| Crystal | Space group | System | Theory | Remark | Result | measured |
|---|---|---|---|---|---|---|
| EuRhSi | Pnma, orthorhombic | - | PBE+U | - | maximum atom-resolved spin moment 6.720 μ_B | - |
| CrOBr | - | sheet, +3% biaxial strain in its plane | HSEsol | - | maximum atom-resolved spin moment 2.969 μ_B | - |
| tetragonal perovskite PbVO3 | - | biaxial ε_∥ = +0.75%, (001) plane | r²SCAN | - | maximum atom-resolved spin moment 0.987 μ_B; strain-induced change in total energy 0.864 meV per atom; half-trace of the in-plane stress tensor (compression negative) 1.311 GPa | - |
| Ti2CoCu | P4/mmm, tetragonal | strained +4.5% in shear between [100] and [001] | GGA-PBEsol | doubtful | maximum atom-resolved spin moment 0.433 μ_B | - |
| trirutile Cr2TeO6 | - | biaxial ε_∥ = +1.5%, (001) plane | LDA+U | not the ground state | maximum atom-resolved spin moment 2.817 μ_B | unstrained Cr2TeO6 (P42/mnm): ordered moment = 2.45 μB (powder, for Cr, 4.2 K, neutron diffraction) |
| Cs4Ni2O5 | C2/c, monoclinic | - | r²SCAN | - | maximum atom-resolved spin moment 1.760 μ_B | - |
| MnP-type iron(III) phosphide | Pnma, orthorhombic | - | rSCAN | - | maximum atom-resolved spin moment 1.366 μ_B | ordered moment = 0.41 μB (MnP type, for Fe, double-helix order) |
| Ba2TiRuO6 | P4/mmm, tetragonal | biaxial ε_∥ = +1%, (100) plane | rSCAN | doubtful | maximum atom-resolved spin moment 1.414 μ_B | - |
| Mg5Eu9Ni4 | P4/mmm, tetragonal | - | PBE+U | - | maximum atom-resolved spin moment 6.820 μ_B | - |
| vanadous chloride | C2/m, monoclinic | biaxial ε_∥ = -2%, (001) plane | DFT-LDA | - | maximum atom-resolved spin moment 2.814 μ_B | - |
| KCrAs2S7 | C2, monoclinic | - | mBJ | - | maximum atom-resolved spin moment 2.693 μ_B | - |
| Ba2CrV2O9 | P21 | - | r²SCAN | - | maximum atom-resolved spin moment 1.130 μ_B | - |